| compound | symmetry | system | theory | remark | result | expt. |
|---|---|---|---|---|---|---|
| BaSrRhH5 | Imm2 | - | DD-PBE0 | - | computed smallest direct gap 1.171 eV | - |
| Se6SnTi2 | C2/m, monoclinic | - | HSE06 | - | computed smallest direct gap 0.841 eV | - |
| 2H-CuO2Sc | P6_3/mmc, hexagonal | -0.75% uniaxial strain parallel to [0001] | M06-2X | doubtful: the step to a band edge, which was taken from another method's bands, may not hold here | computed smallest direct gap 7.031 eV | unstrained CuO2Sc (3-layer polytype, R-3m): optical gap 3.88 eV (powder, UV-vis absorption spectra) |
| lead(II) oxide | P6_3mc, hexagonal | - | HSE06 | - | computed smallest direct gap 2.208 eV | PbO (P4/nmm): smallest direct gap 2.84 eV (300 K, optical absorption) |
| In2O4Pb | Fd-3m, cubic | - | r2SCAN+D3(BJ) | - | computed smallest direct gap 2.641 eV | - |
| Hg2Te7Zn5 | I-4m2, tetragonal | - | HSE06 | - | computed smallest direct gap 1.179 eV; mh* (harmonic average over directions) 0.233 mₑ | - |
| Ag3As2Na3 | R-3m, rhombohedral | - | TASK | - | computed smallest direct gap 1.374 eV | - |
| Ni3PtSb4Ti3 | Cm, monoclinic | - | HSE06 | - | computed smallest direct gap 1.226 eV | - |
| ordered MgPbSb0.5P0.5As | P1, triclinic | - | r2SCANh | - | computed smallest direct gap 0.558 eV | - |
| Al3Ga3InP7 | R3m, rhombohedral | - | HSE06 | - | computed smallest direct gap 2.202 eV | - |
| BePb4S3Se2 | I4/mmm, tetragonal | - | HSE06 | - | computed smallest direct gap 1.676 eV | - |
| TlSe-type In0.5Ga0.5Te | - | +3% uniaxial strain parallel to [100] | HSE12 | - | computed smallest direct gap 0.452 eV | - |